Calculated properties

DFT-PBEsol run on barium iron ruthenium oxide (BaFeRuO6) (space group #149) (remark: doubtful) finished: magnetic moment = 0.01 μB per atom
DFT (LDA) run on Sc2MnAgC (space group P4/mmm), +1.5% uniaxial strain along [001] finished: magnetic moment = 0.00 μB per atom
HISS run on Co-Pt-Ni compound CoPt4Ni (space group #123), +2.25% [100] uniaxial strain, lateral dimensions fixed finished: magnetic moment = 0.77 μB per atom
SCAN run on HfVSi2O7 (space group C2), at 4.5 GPa finished: magnetic moment = 0.27 μB per atom
DFT (LDA) run on yttrium titanium fluoride (YTiF6) (space group #225) finished: magnetic moment = 0.12 μB per atom
r2SCAN+rVV10 run on ZrV2S2Se4 (space group C2/m) finished: magnetic moment = 0.24 μB per atom
DFT-PBEsol run on lead manganese fluoride (PbMnF6) (space group #166) finished: magnetic moment = 0.38 μB per atom
DFT (LDA) run on NiCo2GeSi2 (space group #99) finished: magnetic moment = 0.00 μB per atom
HISS run on Fe-Co-Ga compound FeCo3Ga4 (space group #123) (remark: doubtful) finished: magnetic moment = 0.94 μB per atom
DFT-r2SCAN run on terbium ruthenium boride (TbRu2B2) (space group #139), -1.5% uniaxial deformation along [110] finished: magnetic moment = 1.24 μB per atom
DFT-HSE06 run on scandium manganese ruthenium silicide (ScMnRuSi2) (space group #119) finished: magnetic moment = 0.60 μB per atom
LAK run on ordered RuNiGe0.5Si0.5 (space group #99), at the lattice parameters of Pt2Ni2GeSi finished: magnetic moment = 0.60 μB per atom
DFT-r2SCAN run on Ti-Co compound Ti2Co (space group #139) finished: magnetic moment = 0.19 μB per atom
DFT-PBEsol run on Ca-Fe-Al compound CaFe2Al3 (space group #123) (remark: doubtful: it relaxed to a cell whose proportions differ from the given one's by over 8%) finished: magnetic moment = 0.18 μB per atom
DFT-PBEsol run on Zr-Cr-Ir-Pd compound Zr6Cr3Ir2Pd (space group #65) finished: magnetic moment = 0.18 μB per atom
DFT-HSE06 run on AcCuTeO6 (space group #149) finished: magnetic moment = 0.22 μB per atom
DFT-HSE06 run on Ti-Ag-Sn compound TiAgSn (space group #216) (remark: not the ground state) finished: magnetic moment = 0.33 μB per atom
HSE06+D3(BJ) run on HfV3S3Se5 (space group P3m1), on the lattice of HfSn3S3Se5 finished: magnetic moment = 0.26 μB per atom
DFT-PBEsol run on Mn-Fe-Pd compound MnFePd (space group #107) (remark: not the ground state) finished: magnetic moment = 2.23 μB per atom
WC+SOC run on V-Co compound VCo (space group #221) finished: magnetic moment = 0.93 μB per atom
HISS run on AlB2-type CrB2 (space group P6/mmm), +2.25% shear strain between [1-100] and [11-20] finished: magnetic moment = 0.79 μB per atom
WC run on Cu-Ni-Co compound CuNi2Co3 (space group #123) finished: magnetic moment = 1.05 μB per atom
PBEsol+SOC run on manganese cobalt antimonide (MnCo5Sb) (space group #123) (remark: doubtful: the cells may be in different spin or electronic states, so their differences needn't come from the stated change) finished: magnetic moment = 0.02 μB per atom
TASK run on CoNi3Pd2 (space group P3m1), on the lattice of CoNi3Cu2 finished: magnetic moment = 0.74 μB per atom
BEEF-vdW run on Rb2MoF4Br2 (space group #139) finished: magnetic moment = 0.22 μB per atom
WC run on cubic BaFeO3 (space group Pm-3m), at 3 GPa finished: magnetic moment = 0.70 μB per atom; vs observed: BaFeO3 (cubic perovskite, Pm-3m) at ambient pressure: saturation moment per atom 0.7 μB (powder, in a saturating field, magnetisation)
DFT-r2SCAN run on Mn-Rh-Al compound MnRh2Al3 (space group #123) finished: magnetic moment = 0.44 μB per atom
DFT-HSE06 run on TaNiCo4 (space group F-43m) finished: magnetic moment = 1.15 μB per atom
DFT (LDA) run on CoC2N2S2 (space group #12), at 1 gigapascals finished: magnetic moment = 0.12 μB per atom
DFT-PBEsol run on Ti-Ag compound Ti2Ag3 (space group #12) finished: magnetic moment = 0.41 μB per atom
optB88-vdW run on Co6SiGe2 (space group #189) finished: magnetic moment = 0.58 μB per atom
HISS run on cobalt silicide (Co2Si) (space group #225) (remark: doubtful) finished: magnetic moment = 0.39 μB per atom